Computed values

At the r²SCAN+rVV10 level, Mo2ZrS3Te3 (P3m1) shows a volume of 23 Å3/atom.
According to HSE06, Ca3ZnO4 (Cmmm) has a calculated lowest direct bandgap of 4.614 eV.
At the PET-MAD-S 1.6 (machine-learned potential) level, LaMg3 (P63/mmc) shows a volume of 27 Å3/atom. As measured, LaMg3 (Fm-3m) has a volume of 26.29 Å³/atom (diffraction).
At the HSE06 level, Pb5Se3Te2 (Immm) (at 4 GPa) shows a calculated lowest direct bandgap of 0.531 eV.